First-principles data

[PET-OMat-S (machine-learned potential)] FeAg3 in Pm-3m (remark: not the ground state): bulk modulus K = 98 GPa
[rSCAN] ordered Sn0.25Ge0.75Se, isolated sheet, -1.6% biaxial strain in its plane (remark: doubtful: it relaxed to a cell whose proportions differ from the given one's by over 8%): ionization energy = 4.72 eV
[DFT-PBEsol] FeNiB2 in Pmc21, +2.25% biaxial strain in the (001) plane, other dimensions held: strain energy = 16.96 meV per atom, mean in-plane stress σ_∥ (positive = tensile) = 15.11 GPa
[DFT (LDA)] ordered Ge0.75Sn0.25 in P3m1 (remark: without LO-TO splitting): highest optical phonon frequency at Γ = 276 cm^-1
[DFT-r2SCAN] manganese antimonide in P63/mmc, started as wurtzite (remark: doubtful: it includes the strain energy of another functional's geometry): heat of formation = -0.03 eV/atom; vs expt.: formation enthalpy = -50 kJ/mol (298 K, thermochemical tables)
[PET-OMAD-S (machine-learned potential)] Ta5WN3 in Cm, -3% biaxial strain in the (100) plane, other dimensions held: strain energy = 50.71 meV per atom, mean in-plane stress σ_∥ (positive = tensile) = -22.79 GPa
[DFT-PBEsol] tellurium-I (remark: without LO-TO splitting): highest optical phonon frequency at Γ = 126 cm^-1; vs expt.: highest zone-centre phonon = 141.2 cm⁻¹ (powder, Raman)
[DFT (LDA)] GeSSe in C2, C2 order (remark: doubtful: it includes the strain energy of another functional's geometry): E − E(I212121 ordering) = 2.162 meV per atom
[rSCAN] HfNiSi in F-43m: frequency of the lowest Γ-point optical mode (negative values denote imaginary frequencies) = 247.1 cm^-1
[DFT-PBEsol] Cs2LiGaI6 in P4/mmm: crystal density = 4.788 g/cc, mean NN distance = 3.025 angstrom, unit-cell edge length a = 5.753 angstrom, c lattice constant = 11.57 angstrom, average of the 6 shortest interatomic distances from the Ga site = 2.806 angstrom
[MACE-MPA-0 (machine-learned potential)] Zn3Sb2O8 in C2/c: heat of formation = -1.42 eV/atom
[GW (G0W0@PBEsol)] GaAlO3 in R-3, at 4.5 GPa: calculated E_gap = 6.64 eV; vs expt.: GaAlO3 (alloy, R-3c): band gap = 6.45 eV (film, XPS energy-loss onset)
[DFT-PBEsol] Ti3TaIrCu5 in Amm2, at 8 GPa: mean density of states in a window of roughly ±0.2 eV centred on E_F = 0.518 states/eV per atom
[rev-vdW-DF2] HfSiCSn in R3m: mean atomic volume = 17.7 Å3/atom
[DFT (LDA)] silver cobalt oxide in P4/mmm, at 16 GPa (remark: not the ground state): net magnetization = 0.77 μ_B/atom
[DFT-PBE] TiGeSi2N4O2 in P1: unit-cell edge length a = 5.096 angstrom, unit-cell parameter b = 5.510 angstrom, c lattice constant = 5.529 angstrom, crystal density = 3.186 g/cc, mean NN distance = 1.712 angstrom
[DFT (LDA)] CdHgZnSe3 in Imm2 (remark: doubtful: the gap is so narrow that the bands may be crossed or inverted): calculated min. direct gap = 0.034 eV
[GFN1-xTB (tight binding)] Y3Si6N11 in P4bm (remark: doubtful): hole conductivity effective mass (directional harmonic mean) = 4.303 mₑ
[DFT-HSE06] SnSi2 in I-4m2: calculated E_gap = 0.89 eV
[DFT-PBE] BaNi2GeSn in I4mm, +1% uniaxial strain along [110]: mean atomic volume = 22.3 Å3/atom
[HSE06@PBE] zincblende zinc sulphide: calculated E_gap = 3.15 eV; vs expt.: band gap = 3.6 eV (sphalerite)
[DFT (LDA)] Heusler MnFe2Al in Fm-3m (remark: not the ground state; doubtful): mean density of states in a window of roughly ±0.2 eV centred on E_F = 0.633 states/eV per atom, spin polarization near the Fermi level = 86.61 %
[PBE+D3(BJ)] NbPCl in P-6m2, at 6 GPa: mean density of states in a window of roughly ±0.4 eV centred on E_F = 0.588 states/eV per atom
[rev-vdW-DF2] Mn5FeSn2 in Amm2, -1.2% biaxial strain in the (010) plane: mean density of states in a window of roughly ±0.2 eV centred on E_F = 0.851 states/eV per atom, spin polarization near the Fermi level = 12.76 %, maximum site-projected spin moment = 1.678 μB